Mg$_4$Cd$_3$O$_7$ [I4/mmm, tetragonal] (lattice fixed to that of Mg$_4$Zn$_3$O$_7$) was studied in HSE06 hybrid DFT, where its calculated E$_g$ (direct) equals 3.246 eV. ZrPt6Si4 [P-6m2] was studied in BEEF-vdW, where its heat of formation equals -0.72 eV/atom. Within r²SCAN+D3(BJ), YTiRu$_2$ [P4/mmm, tetragonal] is found to have an atomic volume of 16.6 Å3/atom. monoclinic BaMgB2O5 [C2, no. 5] was studied in DFT (PBEsol), where its static k value equals 8.4. Within r2SCAN meta-GGA, hexagonal FeGe [P6/mmm] (-3% biaxial strain in the (10-10) plane) is found to have an atomic volume of 14.1 Å3/atom. Experiment gives unstrained FeGe (P213) a volume of 12.89 Å³/atom (diffraction). Within r2SCAN meta-GGA, Sr$_2$RuGaO$_6$ [Fm$\bar{3}$m, cubic] (remark: not the ground state; without LO-TO splitting) is found to have a highest optical phonon frequency at Γ of 820 cm-1. SrScZn$_4$ [Pmmm, orthorhombic] was studied in DFT (PBEsol), where its calculated electronic band gap equals 0.00 eV. Ga$_3$AlBP$_5$ [R3m, rhombohedral] (uniaxial [11$\bar{2}$0] strain of -1.5%) was studied in HSE06 hybrid DFT (remark: without LO-TO splitting), where its highest optical phonon frequency at Γ equals 727 cm-1. AgAuAl$_2$S$_4$ [I$\bar{4}$, tetragonal] was studied in TM, where its average electron effective mass equals 0.22 m0. Ruddlesden–Popper Sr$_4$Ti$_3$O$_{10}$ (-1% (001) biaxial strain) was studied in r²SCAN+D3(BJ), where its static k value equals 88.1. Experimentally, unstrained Sr4Ti3O10 (Ruddlesden-Popper n=3, I4/mmm) has a static permittivity of 76.1 (ceramic, 300 K, dielectric measurement). Zr$_2$AuZn [I4/mmm, tetragonal] was studied in PET-OMat-S (machine-learned potential), where its heat of formation equals -0.39 eV/atom. AgZnVO4 [I-4] (+1.6% biaxial strain in the (100) plane, other dimensions held) was studied in HISS, where its calculated electronic band gap equals 4.83 eV. Within DFT (PBEsol), ilmenite-type zinc metatitanate (+2.4% equibiaxial strain in (0001), other strain components zero) (remark: without LO-TO splitting) is found to have a highest optical phonon frequency at Γ of 648 cm-1. Within MACE-MPA-0 (machine-learned potential), SrCo$_2$Al$_9$ [P6/mmm, hexagonal] is found to have an atomic volume of 17.6 Å3/atom. Within r2SCAN meta-GGA, CaCd$_2$PdPt [Cmcm, orthorhombic] (remark: without LO-TO splitting) is found to have a highest optical phonon frequency at Γ of 207 cm-1. Na$_2$ScBO$_4$ [I$\bar{4}$, tetragonal] was studied in SevenNet-0 (machine-learned potential), where its bulk modulus B$_0$ equals 78 GPa. Li$_3$AgCl$_4$ [I$\bar{4}$2m, tetragonal] was studied in HISS, where its lowest optical phonon frequency at Γ (imaginary shown as negative) equals 60.36 cm-1. Within DFT (PBEsol), tetragonal NbWRu6Si4 [I4/mmm, no. 139] is found to have an atomic volume of 13.1 Å3/atom. Within PET-OMat-S (machine-learned potential), EuB$_2$ [I4/mmm, tetragonal] (remark: not the ground state) is found to have a heat of formation of 0.84 eV/atom. Within r2SCAN meta-GGA, Pb$_3$SnTe$_4$ [P4/mmm, tetragonal] is found to have an atomic volume of 34.3 Å3/atom. Within DFT (PBEsol), Ba2YK5S6 [C2/m] is found to have a density of 2.663 g/cc, a mean nearest-neighbour distance of 2.904 Å, a lattice parameter a of 16.84 Å, a cell length b of 4.357 Å, a cell length c of 13.82 Å and an angle between the a and c axes of the conventional cell of 112.5 deg. Within DFT (PBEsol), SrAg$_2$Al [R3m, rhombohedral] is found to have an elastic-constant Debye temperature T$_D$ of 184.9 K. Within r2SCAN meta-GGA, BaCuGe2 [R-3m] is found to have a density of 6.275 g/cc, a mean nearest-neighbour distance of 2.718 Å, a lattice parameter a of 4.145 Å, a cell length c of 18.47 Å and a Cu-site bond length averaged over the 6 nearest neighbours of 2.521 Å. AgHg$_2$GaTe$_4$ [I$\bar{4}$2m, tetragonal] (-1.2% (001) biaxial strain) was studied in PET-OMAD-S+D3(BJ) (machine-learned potential), where its E(ε) − E(0) equals 1.101 meV per atom and its mean in-plane normal stress in the tension-positive convention equals -0.472 GPa. Within HSE06 hybrid DFT, CaAg$_4$P$_2$ [Cmmm, orthorhombic] (+0.8% (001) biaxial strain) is found to have a lowest optical phonon frequency at Γ (imaginary shown as negative) of 65.15 cm-1. LaHgO$_6$I [P312, trigonal] was studied in rVV10, where its average electron effective mass equals 0.52 m0. Ag$_2$HgSiTe$_4$ [I$\bar{4}$2m, tetragonal] was studied in r2SCAN meta-GGA (remark: doubtful: the gap is so narrow that the bands may be inverted), where its directional harmonic mean hole mass ⟨1/m$_h$*⟩⁻¹ equals 0.094 m0. Within DFT (PBEsol), Ti$_4$V$_4$C$_3$N [I4mm, tetragonal] is found to have a second-order elastic constant C$_{33}$ of 374.2 GPa, a second-order elastic constant C$_{44}$ of 131.9 GPa, a Voigt-Reuss-Hill Poisson ratio ν$_{VRH}$ of 0.254, a longitudinal wave velocity of the polycrystalline aggregate of 8.566 km s⁻¹, a polycrystalline transverse sound velocity of 4.918 km s⁻¹ and an elastic-constant Debye temperature T$_D$ of 726.9 K. MgTaCu$_4$ [F$\bar{4}$3m, cubic] was studied in DFT (PBEsol), where its mean density of states in a window of roughly ±0.2 eV centred on E$_F$ equals 0.690 states/eV per atom, its Hill shear modulus equals 70.82 GPa, its polycrystalline Young's modulus (Hill) equals 184.1 GPa, its second-order elastic constant C$_{11}$ equals 226.0 GPa, its second-order elastic constant C$_{12}$ equals 116.7 GPa and its second-order elastic constant C$_{44}$ equals 84.25 GPa. K2Li2PtO4 [C2/m] (+1% uniaxial strain along [001]) was studied in mBJ, where its calculated E$_g$ (direct) equals 2.419 eV. Within HSEsol, Er2ScInO [P4/mmm] is found to have a calculated electronic band gap of 0.00 eV. Within r2SCAN meta-GGA, TaRu$_2$Co [P4/mmm, tetragonal] is found to have a lattice parameter a of 3.793 Å, a cell length c of 3.788 Å, a density of 13.47 g/cc and a mean nearest-neighbour distance of 2.680 Å.